DFT results

crystal	space group	functional	high-frequency dielectric constant ε∞	measured
cubic strontium titanium trioxide	Pm-3m	RPBE	6.30	electronic permittivity 6.2 (from n squared)
ordered chalcopyrite zinc tin diphosphide	-	r²SCAN	10.6	electronic permittivity 8.08 (chalcopyrite, 300 K)
NaBrO3	P213	PBE	2.70	-
TlCl	Pm-3m	r2SCAN+rVV10	5.17	electronic permittivity 4.76 (293 K)